First-principles data

When Cu on the Mo site in 2H-MoS2 (25% Cu doping) is calculated with DFT-LDA (remark: doubtful), the total magnetization of the cell is 0.296 μB and the maximum spin magnetic moment on a single atom is 0.113 μB.

We ran BEEF-vdW on Zr on the Hf site in Hf3Si [Pm-3n] (on 1 of 24 sublattice sites) (remark: doubtful: it includes the strain energy of another functional's geometry) and found that its substitution energy is -0.16 eV.

When RuNb2Te4 [C2/m] is calculated with GAM (remark: doubtful: it includes the strain energy of another functional's geometry), the formation energy from the elements is 0.08 eV per atom.

We ran HSE12s on a neutral W-on-Ta antisite defect (site 2 of 2) in MoW3Ta2N6 [Cm] (supercell size: 36 atoms) and found that its density of states N(E) averaged over approximately E_F ± 0.4 eV is 0.401 states/eV per atom.

When N on the O site (3-fold site) in antarcticite (CaH12O6Cl2) (on 1 of 12 sublattice sites) is calculated with HSE06 hybrid DFT, the computed widest gap in the density of states around E_F is 3.804 eV, the computed ε(lowest unoccupied) − ε(highest occupied) is 3.804 eV and the total magnetization of the cell is 1 μB.

When the (110) surface plane of NbVO4 [C2/m] (thickness t = 3.7 Å) is calculated with N12 (remark: doubtful: it includes the strain energy of another functional's geometry), the surface energy is 0.63 J/m2.

We ran DFT-LDA on the (010) surface plane of ZrGeO4 [P2_1/c] (thickness t = 7.0 Å) and found that its electron affinity χ is 5.13 eV.

We ran DFT (PBEsol) on the (110) surface of Pd4AuZn5 [P4/mmm] (6.1 Å film) and found that its surface energy is 1.45 J/m2.

When Ti4Ga2AlGe5 [C2] is calculated with r2SCAN meta-GGA, the density of states N(E) averaged over approximately E_F ± 0.4 eV is 0.427 states/eV per atom.

We ran optPBE-vdW on Br on the S site in AsS [C2/m] (on 1 of 24 sublattice sites) and found that its substitution energy is 0.73 eV.

When the (100) surface of InAl4P5 [I-4] (17.5 Å film) is calculated with HISS, the electron affinity χ is 4.07 eV.

We ran HSE06 hybrid DFT on the (111) surface plane of TaH2 [Fm-3m] (thickness t = 15.6 Å) and found that its electron work function is 3.98 eV.

We ran r2SCAN meta-GGA on CuSe2 [P6_3/mmc] and found that its computed energy gap is 0.00 eV. Measurements on CuSe2 (Pa-3) find a band gap of 0 eV (a metal, no gap).

When Al2B2N3As [Cm] is calculated with DFT (PBEsol), the computed energy gap is 0.00 eV.

When a neutral B interstitial in Ti3VC2N2 [Cm] (32-atom cell) is calculated with r2SCAN meta-GGA, the density of states N(E) averaged over approximately E_F ± 0.4 eV is 0.366 states/eV per atom.

When Cu4Pt2TaTi [Pmm2] is calculated with r2SCAN meta-GGA, the density of states N(E) averaged over approximately E_F ± 0.4 eV is 0.610 states/eV per atom.